First-principles data

B4EuNi4Sc (#99)
functional: PBE+U
lattice constant a: 3.621 Å
lattice constant c: 9.155 Å

rock-salt TiC (Fm-3m)
functional: MACE-MPA-0 (machine-learned potential)
formation energy: -0.9 eV/atom
experimental value: formation enthalpy -185 kJ/mol, or -0.959 eV/atom (NaCl type, 298 K)

B1 CdO
functional: PBE+U
volume: 14 Å³/atom
experimental value: volume 12.95 Å³/atom (diffraction)

O9Pb3SnTi2 (#99), biaxially strained by -1.6% in the (001) plane
functional: r²SCAN
strain normal to the (001) plane: 5.733 %

ZnGa2S4, sheet
functional: PBE+D3
ionization energy: 5.1 eV

O4SiTi (#3), +1.5% uniaxial deformation along [010]
functional: r²SCAN
longest distance from Ti to its first shell of neighbours: 1.820 Å

CoGe12Lu4Ni2 (#25)
functional: GGA-PBE
largest spin moment on one atom: 0.000 μB

Al3Cu4PtRu4 (#8)
functional: GGA-PBE
lattice constant a: 8.189 Å
lattice constant b: 4.773 Å
lattice constant c: 8.496 Å
density: 9.555 g/cm³
mean distance to the nearest neighbour: 2.429 Å
β of the conventional cell: 102.0 °

Co2Ga5Ru3 (#166), biaxially strained by +3% in the (0001) plane
functional: GGA-PBE
remark: doubtful
density of states within about 0.2 eV of the Fermi level: 0.638 states/eV per atom

GaN2Sc (#156)
functional: SevenNet-0 (machine-learned potential)
shear modulus (Hill average): 50.82 GPa
Young's modulus (Hill average): 136.3 GPa
elastic constant C11: 214.6 GPa
elastic constant C12: 98.96 GPa
elastic constant C13: 113.6 GPa
elastic constant C33: 206.5 GPa

HfN3Ti2 (#164)
functional: r²SCAN
density of states within about 0.2 eV of the Fermi level: 0.338 states/eV per atom

CuAl2-type RhZr2, (001) biaxial strain, ε∥ = -2.25%, ε⊥ = 0
functional: r²SCAN
mean distance to the nearest neighbour: 2.759 Å
shortest distance from Rh to its first shell of neighbours: 2.759 Å
longest distance from Rh to its first shell of neighbours: 2.826 Å

Mo3Sb7 (#229)
functional: SevenNet-0 (machine-learned potential)
formation energy: -0.1 eV/atom

ReS3TeW (#156)
functional: PBE+D3(BJ)
volume: 19 Å³/atom

CdZn4Se5 (R3m)
functional: PET-OMat-S (machine-learned potential)
volume: 25 Å³/atom

F4MgNa2 (#139)
functional: GGA-PBE
hole mass (harmonic mean over directions): 3.432 m_e

Br3Cl3Cs2Ti (#160), under 3 GPa
functional: GGA-PBEsol
volume: 27 Å³/atom

HfSSe (#156), biaxially strained by -0.5% in the (0001) plane
functional: rev-vdW-DF2
energy relative to the unstrained cell: 0.589 meV/atom
mean in-plane stress, positive in tension: -0.824 GPa

Al2SeTe (#160)
functional: PBE+D3(BJ)
hole mass (harmonic mean over directions): 0.329 m_e

21R-CSi
functional: GGA-PBEsol
remark: doubtful: it includes the strain energy of another functional's geometry
formation energy: -0.3 eV/atom
experimental value: CSi (phase not stated): formation enthalpy -15 kcal/mol (298 K)

Cl6SnTl2 (#225)
functional: GGA-PBEsol
volume: 27 Å³/atom
experimental value: volume 27.53 Å³/atom (diffraction)

Al2N3Sc (#156)
functional: GGA-PBEsol
lowest optical phonon at the zone centre (negative if imaginary): 118.1 cm⁻¹
mean electronic relative permittivity: 5.638

EuSiN2 (P3m1)
functional: r2SCAN+rVV10
mean Fermi velocity: 1.179 10⁵ m/s
largest spin moment on one atom: 6.482 μB

Mg4As2Te (P4/mmm)
functional: MACE-MPA-0 (machine-learned potential)
shear modulus (Hill average): 18.86 GPa
Young's modulus (Hill average): 49.79 GPa
elastic constant C11: 86.00 GPa
elastic constant C12: 22.45 GPa
elastic constant C13: 22.59 GPa
elastic constant C33: 109.7 GPa

MoN4TaW2 (#164), (0001) biaxial strain, ε∥ = -2.4%, ε⊥ = 0
functional: MACE-MPA-0 (machine-learned potential)
energy relative to the unstrained cell: 41.55 meV/atom
mean in-plane stress, positive in tension: -29.38 GPa

vacancy-ordered double perovskite Rb2SnBr6 (Fm-3m), +0.5% biaxial strain in the (110) plane
functional: PET-OMat-S+D3(BJ) (machine-learned potential)
volume: 34 Å³/atom

Fe5Co2MnNi2 (P4/mmm)
functional: GGA-PBEsol
net magnetic moment: 1.9 μB/atom

Mo4S3Se5 (#156), biaxially strained by +0.8% in the (0001) plane
functional: PBE+D3(BJ)
volume: 19 Å³/atom

TiAlB4 (Pmmm)
functional: PET-OMat-S (machine-learned potential)
volume: 8 Å³/atom

Ga2SSe (#160)
functional: DFT-LDA
formation energy: -0.6 eV/atom

Al3EuGa (#119), biaxially strained by +1% in the (001) plane
functional: GGA-PBEsol
lattice constant a: 4.356 Å
lattice constant c: 10.83 Å
density: 4.891 g/cm³
mean distance to the nearest neighbour: 2.717 Å
shortest distance from Al to its first shell of neighbours: 2.512 Å
longest distance from Al to its first shell of neighbours: 2.617 Å

Ag2PbO2 (C2/c), -4.5% biaxial strain in the (001) plane
functional: HSE
calculated band gap: 2.1 eV